With HSE06, we obtain for aluminium phosphide in #220 a calculated band-gap energy of 1.78 eV. Experiment gives AlP (F-43m) a band gap of 2.5 eV (4 K, excitonic edge of the indirect gap).